- NaMgP [P6₃mc], +0.75% biaxial strain in the (0001) plane: HSE06@PBE theoretical smallest direct gap 1.692 eV
- MoSSe, sheet, +3.6% uniaxial strain along a shortest lattice vector: hybrid DFT (HSE06) theoretical band gap 1.77 eV
- CdSn3O4, sheet: PW91 theoretical band gap 1.72 eV
- PtBi₂ (platinum dibismuthide) [I4/mmm]: DFT (LDA) theoretical band gap 0.00 eV; vs experiment: PtBi2 (β, Pa-3): band gap = 0 eV (a metal, no gap)
- Cd₂ZnCl₆ [C2/m], +0.8% biaxial strain in the (010) plane: PBE+D3(BJ) energy relative to the unstrained cell 0.288 meV/atom, mean in-plane stress, positive in tension 0.318 GPa
- SnGeSiN4 [Pm], +1% biaxial strain in the (001) plane: DFT (PBE) energy relative to the unstrained cell 2.119 meV/atom, mean in-plane stress, positive in tension 2.668 GPa
- K2S3 [Cmc21]: WC volume 26.2 Å³/atom; vs experiment: volume = 27.08 Å³/atom (diffraction)
- HfGeO₄ (hafnium germanate) [P4̄m2]: PBE+U (remark: doubtful) hole mass (harmonic mean over directions) 1.720 m_e
- Ag₂In₂SSe₃ [C2]: DFT (LDA) shortest distance from S to its first shell of neighbours 2.446 Å, longest distance from S to its first shell of neighbours 2.482 Å
- ZrSnC2 [P-4m2]: MACE-MPA-0 (machine-learned potential) lowest optical phonon at the zone centre (negative if imaginary) 94.15 cm⁻¹
- Ga₄As₃Bi [Pmm2], -0.75% biaxial strain in the (001) plane: PBE+D3(BJ) density of states within about 0.2 eV of the Fermi level 0.017 states/eV per atom
- anatase titanium dioxide [I4₁/amd]: rev-vdW-DF2 theoretical smallest direct gap 2.371 eV; vs experiment: smallest direct gap = 3.5 eV (anatase)
- Ge₂SSe, atomically thin sheet: DFT (PBEsol) lattice constant a 3.847 Å, lattice constant b 4.056 Å, mean distance to the nearest neighbour 2.439 Å, height between the outermost atoms 2.488 Å, shortest distance from Ge to its first shell of neighbours 2.364 Å, longest distance from Ge to its first shell of neighbours 2.968 Å
- NaAuF₄ (sodium tetrafluoroaurate) [I4/mcm], -1% biaxial strain in the (110) plane: PET-OMat-S (machine-learned potential) volume 14.6 Å³/atom; vs experiment: unstrained NaAuF4 (I4/mcm): volume = 13.90 Å³/atom (diffraction)
- Cu6SeS5 [Cm]: PET-OMat-S (machine-learned potential) shear modulus (Hill average) 22.48 GPa, Young's modulus (Hill average) 61.54 GPa, Poisson's ratio (Hill average) 0.369, longitudinal speed of sound in a polycrystal 4.685 km/s, transverse speed of sound in a polycrystal 2.136 km/s, elastic Debye temperature 276.5 K
- Mo₂S₃Se [P3m1], +1.5% uniaxial strain along [1-100]: DFT (LDA) (remark: doubtful: it includes the strain energy of another functional's geometry) energy relative to the unstrained cell 5.436 meV/atom